TiSi$_3$O$_8$ (space group C2/m, monoclinic)
functional: DD-r2SCANH
calculated band gap: 4.35 eV

Ba$_3$Hf$_2$O$_7$ (space group I4/mmm, tetragonal)
functional: MVS
calculated band gap: 4.37 eV

Al4AsSb3 (space group Pmm2)
functional: optB88-vdW
calculated band gap: 0.82 eV

Ca$_3$CuAl$_3$Si$_2$ (space group P$\bar{6}$2m, hexagonal)
functional: HSEsol+SOC
calculated band gap: 0.00 eV

Zn$_5$S$_2$Se$_3$ (space group Imm2, orthorhombic), uniaxial strain ∥ [010]: +1.2%
functional: OFR2
calculated band gap: 1.62 eV
lab value: ZnS0.4Se0.6 (alloy, F-43m): band gap = 2.83 eV (film, optical transmittance)

H (space group Pa-3), at 1 GPa
functional: GW (G₀W₀@r2SCAN)
calculated band gap: 14.44 eV
lab value: H2 (solid, P63/mmc) at ambient pressure: band gap = 15.0 eV (solid molecular hydrogen)

AuPd$_2$Zn (space group I4/mmm, tetragonal)
functional: HSE06
calculated band gap: 0.00 eV

Sn$_2$PtS$_3$Se$_3$ (space group P3m1, trigonal), uniaxial strain ∥ [0001]: +1.2%
functional: HSE06+D3(BJ)
calculated band gap: 0.82 eV